Computed values

[r2SCAN+rVV10] PbFe2O4·H2O (Cm, #8): E_form = -1.38 eV/atom
[r²SCAN] MoCsO2N (Pbcm, #57): total magnetic moment per atom = 0.00 μB per atom
[r2SCAN+U] Mn2Cs7F11 (I4/mmm, #139): E_form = -2.95 eV/atom
[GGA-PBE] Pr2Zn6Ge3 (P-62m): E_form = -0.42 eV/atom
[r2SCAN+rVV10] half-Heusler RhTiSb: E_form = -0.94 eV/atom
[r²SCAN] Sn2Pd2Sr (P4/nmm, #129): total magnetic moment per atom = 0.00 μB per atom
[r2SCAN+U] Fe2SrO4 (R32, #155): volume = 20.5 Å³ per atom [expt.: Fe2SrO4 (P21/c): volume = 14.32 Å³/atom (diffraction)]
[r²SCAN] Be2Ir2Lu (I4/mmm, #139): E_form = -0.75 eV/atom
[r²SCAN] KCN (R3m): crystal density = 1.56 g cm⁻³, formation energy with respect to competing phases = 127 meV/atom, cohesive energy (E_coh) = 4.79 eV/atom [expt.: KCN (cubic, Fm-3m): density = 1.52 g/cm³]
[r²SCAN] Mo2AlCsO8 (P-3m1, #164): E_form = -2.45 eV/atom
[r²SCAN] VCaO3 (Imma, #74): volume = 10.7 Å³ per atom
[HSE06+D3] SnP2S6 (C2): computed energy band gap = 2.16 eV [expt.: SnP2S6 (layered rhombohedral R3): band gap = 2.3 eV (single crystal, UV-Vis-NIR transmission)]